Computed values

Q: What does DFT-PBEsol give for ScTaNi4Ga2 (space group Amm2)?
A: The atomic volume is 13.6 A^3/atom.

Task: estimate the SevenNet-0+D3(BJ) (machine-learned potential) result for Sr₄SiGeO₈ (space group Pc, #7).
Answer: atomic volume 14.6 A^3/atom

Q: What does DFT-PBEsol give for La₂Pt₂NiPd₇ (space group C2/m, #12)?
A: The atomic volume is 17.6 A^3/atom.

Q: What does PET-MAD-S 1.6 (machine-learned potential) give for Cs3SnBi3 (space group P1)?
A: The atomic volume is 48.6 A^3/atom.

Task: estimate the PET-MAD-S 1.6 (machine-learned potential) result for NaPoSe₂ (space group I4₁/amd, #141).
Answer: atomic volume 27.0 A^3/atom

Task: estimate the r2SCAN+D3(BJ)-ATM result for GeBiTe₃ (space group P3̄1m, #162).
Answer: atomic volume 34.4 A^3/atom

Q: What does DFT-PBEsol give for ZrGeO₄ (space group I4₁/a, #88)?
A: The atomic volume is 10.4 A^3/atom.
In experiments on it, the volume is 10.41 Å³/atom (diffraction).

Task: estimate the DFT-r2SCAN result for Y₂S₂Te (space group Immm, #71).
Answer: atomic volume 30.3 A^3/atom

Task: estimate the DFT-PBEsol result for Hf3Zr3Zn2O2 (space group Cm).
Answer: atomic volume 16.2 A^3/atom

Task: estimate the PET-OMat-S (machine-learned potential) result for LiTaCoAl (space group F4̄3m, #216).
Answer: atomic volume 13.1 A^3/atom

Q: What does DFT-PBEsol give for Hf₂CoN₂ (space group I4/mmm, #139)?
A: The atomic volume is 11.4 A^3/atom.

Q: What does DFT-HSE06 give for SnGe2Se6 (space group C2/c)?
A: The atomic volume is 29.7 A^3/atom.

Q: What does rev-vdW-DF2 give for Ta₂ZnCl₆ (space group C2/m, #12)?
A: The atomic volume is 20.4 A^3/atom.

Task: estimate the PET-OMat-S (machine-learned potential) result for K₂ThAu₂Te₄ (space group C2/m, #12).
Answer: atomic volume 35.6 A^3/atom

Task: estimate the DFT-PBEsol result for BaCu2InS4 (space group I-42m).
Answer: atomic volume 21.4 A^3/atom

Q: What does DFT-r2SCAN give for BaVNiAs₂ (space group I4̄m2, #119)?
A: The atomic volume is 21.2 A^3/atom.

Task: estimate the r2SCAN+SOC result for La₂AuZnSi₂ (space group P6̄m2, #187).
Answer: atomic volume 23.1 A^3/atom

Q: What does EAM (force field) give for PtNiCu₃ (space group Imm2, #44)?
A: The atomic volume is 11.7 A^3/atom.

Q: What does DFT-r2SCAN give for Sc₄C₂SbAs (space group Amm2, #38)?
A: The atomic volume is 17.3 A^3/atom.

Task: estimate the PET-OMAD-S (machine-learned potential) result for La2PdAl6 (space group P-3m1).
Answer: atomic volume 19.8 A^3/atom

Q: What does PET-OMat-S (machine-learned potential) give for Nb₄CrSi₃ (space group I4/mcm, #140)?
A: The atomic volume is 15.3 A^3/atom.

Task: estimate the DFT-r2SCAN result for CoCu3 (space group P-6m2).
Answer: atomic volume 11.3 A^3/atom

Q: What does DFT-PBEsol give for La₄Ag₆CuNi (space group Fmm2, #42)?
A: The atomic volume is 22.5 A^3/atom.

Q: What does vdW-DF3-opt2 give for Ca5N2Se2 (space group C2/m)?
A: The atomic volume is 21.5 A^3/atom.

Q: What does DFT-PBEsol give for KCrS₂ (space group P3̄m1, #164)?
A: The atomic volume is 19.8 A^3/atom.
Measurements on KCrS2 (R-3m) find a volume of 19.99 Å³/atom (diffraction).

Q: What does DFT-HSE06 give for CsAuO (space group I4/mmm, #139)?
A: The atomic volume is 27.6 A^3/atom.
When it is measured, the volume is 26.54 Å³/atom (diffraction).

Task: estimate the DFT-PBEsol result for CaRu₄Sn₆ (space group I4̄2m, #121).
Answer: atomic volume 20.9 A^3/atom

Task: estimate the DFT-PBEsol result for α-MnS.
Answer: atomic volume 15.0 A^3/atom
Experiment gives it a volume of 17.82 Å³/atom (diffraction).

Task: estimate the DFT-PBEsol result for W2Mn4GeSi (space group P4/mmm).
Answer: atomic volume 12.1 A^3/atom

Q: What does DFT-r2SCAN give for HfGeO₄ (space group I4₁/amd, #141)?
A: The atomic volume is 11.5 A^3/atom.
When HfGeO4 (I41/a) is measured, the volume is 10.34 Å³/atom (diffraction).

Q: What does DFT-HSE06 give for ScNiGa (space group Imma, #74)?
A: The atomic volume is 15.2 A^3/atom.

Q: What does MACE-MPA-0 (machine-learned potential) give for Hf4V4SiGe3 (space group Amm2)?
A: The atomic volume is 16.5 A^3/atom.